When AuTeBr7 (Cm, monoclinic) is calculated with r2SCAN+D4, the volume is 38.9 Å³ per atom.
When wurtzite LiBr is calculated with r2SCAN meta-GGA, the electronic permittivity is 2.65, the lowest optical vibration at Γ is 46 cm⁻¹, the highest vibration at Γ, with the longitudinal shift is 381 cm⁻¹ and the mean frequency of the polar vibrations is 285 cm⁻¹. Experimentally, LiBr (Fm-3m) has an electronic permittivity of 3.16 (square of refractive index).
When Pd3La2Ge4 (Cmcm, orthorhombic) is calculated with a learned potential, Reuss's bound at 300 K, on a structure that the potential relaxed and DFT didn't, the Reuss bulk modulus at 300 K by a learned potential is 103.3 GPa.
We ran r2SCAN meta-GGA on Sr4Re7O28Br (P-4) (no spin) and found that its density is 4.18 g/cm³ and its cohesive energy is 5.70 eV/atom.
We ran rev-vdW-DF2 on BiTeI (R-3m, rhombohedral) and found that its formation energy is -0.35 eV per atom. Measurements on BiTeI (P3m1) find a formation enthalpy of -82.58 kJ/mol (298 K, EMF data of Aliev and Babanly 2008).
We ran DFT (PBEsol) on Ti2NbSi (I-4) and found that its volume is 16.0 Å³ per atom.
We ran HSE06 (with r2SCAN's spin-orbit coupling added) on Ge2As2Se5 (P-3m1, trigonal) (gap: HSE06, wavelength: 589, thickness: 500) and found that its calculated band gap with spin-orbit coupling is 0.64 eV and its calculated excess of the least direct gap over the band gap with spin-orbit coupling is 0.00 eV.
We ran strained cells' levels (r2SCAN, without spin-orbit coupling) on Na2Te4O9 (P-1, triclinic) and found that its holes' deformation potential is 0.6 eV.
When SnAl2Li6 (P-3m1, trigonal) is calculated with r2SCAN meta-GGA, the volume is 16.9 Å³ per atom.
When BeTiSi (P4/nmm, tetragonal) is calculated with r2SCAN meta-GGA, the spin polarisation of the current, negative for the minority spin is 0.0 %.
We ran r2SCAN meta-GGA on Sn4Hg6Na3F23 (P1, triclinic) and found that its calculated band gap is 2.86 eV.
We ran r2SCAN's bands fitted to HSE06's (with spin-orbit coupling) on SrCuSb (P63/mmc) (temperature: 600, bands: hse06, doping: 20) and found that its band gap of the bands used, in HSE06 with spin-orbit coupling, negative for an overlap is 0.23 eV.
When IrRh4Sc (C2/m, monoclinic) is calculated with r2SCAN meta-GGA, the cohesive energy is 5.93 eV/atom and the states at Fermi level is 0.879 per eV per atom.
We ran r2SCAN+D4 on TiS3 (P21/m, monoclinic) and found that its calculated Kane energy of the transition across the least direct gap is 0.00 eV.
When Cu2Li2Na2Se3 (I-4m2, tetragonal) (temperature: 300) is calculated with PET-MAD, anharmonic (SCPH), on a structure that the potential relaxed and DFT didn't, the lowest static frequency in the superlattice at 300 K by SCPH in a learned potential is 19 cm⁻¹, the static frequency of the softest mode that doubles the cell at 300 K by SCPH in a learned potential is 29 cm⁻¹, the static frequency of the lowest optical mode at Γ, if it's polar, at 300 K by SCPH in a learned potential is 56 cm⁻¹, the anharmonicity σ at 300 K by SCPH in a learned potential is 0.38, the vibrational free energy at 300 K by SCPH in a learned potential is -23.8 meV per atom and the temperature from which it is stable by SCPH in a learned potential is 0.0 K.
When ordered Ga0.75Al0.25N (Pmm2, orthorhombic) is calculated with r2SCAN meta-GGA, the mean electron effective mass is 0.23 electron masses.